| Compound | Symmetry | Case | Method | Remark | Result | expt. |
|---|---|---|---|---|---|---|
| ZnAg$_5$Sr | I$\bar{4}$m2 | - | DFT-HSE06 | doubtful: it includes the strain energy of another functional's geometry | ΔE$_f$ -0.14 eV/atom | - |
| rock-salt SrO | - | - | rVV10 | - | largest normal-mode wavenumber at the simulation cell's Brillouin-zone center 312.9 cm^-1 | - |
| Be$_3$CdS$_3$Se | Pmm2 | -1.5% strain applied along the [100] axis | TASK | - | computed smallest direct gap 4.003 eV | - |
| Ba5SrS2Se4 | C2/m | - | SevenNet-l3i5 (machine-learned potential) | - | lowest ω$_{opt}$(Γ) (< 0 if imaginary) 52.36 cm^-1 | - |
| AuCs$_3$Cl$_2$ | I4/mmm | - | DFT-PBEsol | - | bulk modulus B 13 GPa | - |
| GaTi$_4$N$_2$S | P$\bar{6}$m2 | - | DFT-r2SCAN | - | mass density 5.316 g/cc; average nearest-neighbor distance ⟨d$_{NN}$⟩ 2.228 angstrom; unit-cell edge length a 3.094 angstrom; cell parameter along the c axis 12.10 angstrom; average N-site bond length (6 nearest neighbors) 2.102 angstrom | - |
| HfWO$_4$ | Imm2 | - | DFT-HSE06 | - | ΔE$_f$ -2.30 eV/atom | - |
| Mg2RuGa | Imm2 | - | PBEsol+DMFT | - | maximum PM-phase persistent d-shell moment 0.065 μ_B; largest instantaneous d-electron local moment 1.358 μ_B; ratio of the quasiparticle effective mass to the band mass 1.139 | - |
| Zn$_3$Ta | P4/mmm | - | vdW-DF3-opt2 | - | electronic density of states near the Fermi level (within about 0.2 eV) 0.266 states/eV per atom | - |
| V$_3$MnP$_2$ | I4mm | - | r2SCAN+SOC | - | electronic density of states near the Fermi level (within about 0.2 eV) 0.653 states/eV per atom; highest spin moment of any atom 3.408 μ_B; maximum absolute m$_{orb}$ over all atomic sites 0.011 μ_B | - |
| ZnCd$_3$RbPAs$_2$ | Pmm2 | - | optB88-vdW | - | atomic volume 25.4 Å3/atom | - |
| Ta$_3$Sb | Pm$\bar{3}$m | - | DFT-PBEsol | - | atomic volume 18.1 Å3/atom | Ta3Sb (Pm-3n): volume = 18.24 Å³/atom (diffraction) |
| Ti6O | P-31m | +3.6% uniaxial strain along [0001] | GFN1-xTB (tight binding) | - | ΔE vs. the undeformed cell 11.77 meV atom⁻¹; uniaxial stress (tension positive) 5.801 GPa | - |
| LaNiGa3 | I4mm | - | MACE-MPA-0 (machine-learned potential) | - | atomic volume 19.5 Å3/atom | - |
| TaAs | Immm | - | DFT-r2SCAN | - | atomic volume 17.6 Å3/atom | - |
| dhcp Pd | - | - | DFT-r2SCAN | - | atomic volume 14.9 Å3/atom | Pd (Fm-3m): volume = 14.75 Å³/atom (diffraction) |
| SnPbCa$_2$O$_6$ | P2$_1$/c | - | DFT-HSE06 | - | electron band mass 0.42 m_0 | - |
| Cs2KLa3Te6 | C2/m | - | DFT-PBEsol | - | hole effective mass m$_h$* harmonically averaged over directions 0.472 m_0; G$_{Hill}$ 14.26 GPa; Young's modulus (Voigt–Reuss–Hill average) 36.30 GPa; ν$_{VRH}$ 0.273; polycrystalline longitudinal sound velocity 3.000 km s⁻¹ | - |
| GaIrTiMg | F$\bar{4}$3m | - | DFT-HSE06 | - | computed band gap 1.65 eV | - |
| lanthanum chromite | R-3c | - | MACE-MPA-0 (machine-learned potential) | not the ground state | atomic volume 12.3 Å3/atom | volume = 11.79 Å³/atom (diffraction) |
| SnAu$_2$Cu$_3$ | C2/m | under biaxial strain of -1% in the (010) plane | DFT-PBEsol | - | computed band gap 0.00 eV | - |
| CaSWO6 | P3 | - | DFT-HSE06 | without LO-TO splitting | highest-frequency Γ mode without LO–TO splitting 1038 cm^-1 | - |
| Sr2Mg3O5 | Immm | - | HISS | - | atomic volume 12.7 Å3/atom | - |
| delafossite CoPtO$_2$ | - | - | optB86b-vdW | - | mean magnitude of the group velocity on the Fermi surface 5.271 10⁵ m/s | - |
| MnMo$_2$Ti | F$\bar{4}$3m | lattice parameters set to WMo$_2$Mn values | DFT-PBEsol | without LO-TO splitting | highest-frequency Γ mode without LO–TO splitting 286 cm^-1 | - |
| L12 InPt$_3$ | Pm$\bar{3}$m | - | BEEF-vdW | - | atomic volume 16.9 Å3/atom | volume = 15.86 Å³/atom (diffraction) |
| Sn$_3$TaS$_4$Se$_4$ | P3m1 | - | rVV10 | - | ΔE$_f$ -0.52 eV/atom | - |
| MnBaKCsBr$_6$ | P3m1 | - | DFT-HSE06 | doubtful: the cell and its end members may not have kept one structure | mixing enthalpy with respect to P$\bar{3}$m1 Cs$_2$BaMnBr$_6$ and P$\bar{3}$m1 K$_2$BaMnBr$_6$ 1.030 meV atom⁻¹ | - |
| ZrScP$_2$ | P4/mmm | - | DFT-r2SCAN | - | ΔE$_f$ -1.64 eV/atom | - |
| SnPb$_2$MgS$_4$ | P2/m | - | PET-OMat-S (machine-learned potential) | - | Debye temperature Θ$_D$ from the average sound velocity 255.4 K | - |
| NdCsS$_2$ | P6$_3$/mmc | - | DFT-PBEsol | - | unit-cell edge length a 4.160 angstrom; cell parameter along the c axis 15.79 angstrom; mass density 4.789 g/cc; average nearest-neighbor distance ⟨d$_{NN}$⟩ 2.972 angstrom; shortest center-to-vertex distance in the S coordination polyhedron 2.810 angstrom; maximum first-shell bond length around sulfur 2.810 angstrom | a = 4.205 Å |
| AlGa$_3$N$_4$ | P3m1 | under biaxial strain of +1.2% in the (0001) plane | PBEsol on HSE06 bands with spin–orbit coupling | - | direction-averaged μ$_e$ at 300 K 1331 cm² V⁻¹ s⁻¹; mean electron mobility in the plane of strain at 300 K 1437 cm² V⁻¹ s⁻¹; μ$_n$ (300 K, normal to strain plane) 1119 cm² V⁻¹ s⁻¹; direction-averaged hole drift mobility at 300 K 39.96 cm² V⁻¹ s⁻¹; average hole mobility in the strained plane at 300 K 42.66 cm² V⁻¹ s⁻¹; hole mobility μ$_h$ normal to the plane of strain at 300 K 34.56 cm² V⁻¹ s⁻¹ | Al0.25Ga0.75N (alloy, amorphous): electron mobility = 63.1 cm²/(V s) (film, 4.6e+10 carriers per cm³, Hall mobility, undoped, pulsed laser deposited) |